Calculated properties

Calculations on Ti3CN2 in Immm with DFT (PBEsol) yield a density of states within about 0.2 eV of the Fermi energy of 0.353 states/eV per atom. Calculations on Fe3Sn in P63/mmc with DFT (PBE) yield a density of states within about 0.2 eV of the Fermi energy of 0.624 states/eV per atom, a degree of spin polarisation around E_F of -5.80 % and a maximum local spin moment of 2.232 Bohr magnetons. In the lab, it shows an ordered moment of 2.27 μB (single crystal, for Fe, 2 K, SQUID saturation magnetisation per Fe). Calculations on the (10-10) surface plane of TiNb3Ru6Al2 in P-3m1 (film thickness 3.8 Å) with DFT (PBEsol) yield a density of states within about 0.2 eV of the Fermi energy of 0.898 states/eV per atom. Calculations on the (010) surface plane of TiNbO4 in Cmmm (film thickness 13.5 Å) with PBE+U yield a density of states within about 0.2 eV of the Fermi energy of 0.496 states/eV per atom. Calculations on an atomically thin sheet of Sb4As3Br3 in C2/m (layer count 1) with DFT-LDA yield a density of states within about 0.2 eV of the Fermi energy of 0.110 states/eV per atom. Calculations on the (0001) surface of corundum-type Ti2O3 in R-3c (4.7 Å film) with AM05 yield a density of states within about 0.2 eV of the Fermi energy of 0.622 states/eV per atom. With DFT (PBEsol), we obtain for the (100) surface plane of Pd2GeSi in Pmn21 (film thickness 3.5 Å) a density of states within about 0.2 eV of the Fermi energy of 0.431 states/eV per atom. Calculations on the (001) surface plane of InGaBi2 in P42/nmc (film thickness 9.9 Å) with PW91 (remark: doubtful) yield a density of states within about 0.2 eV of the Fermi energy of 0.363 states/eV per atom.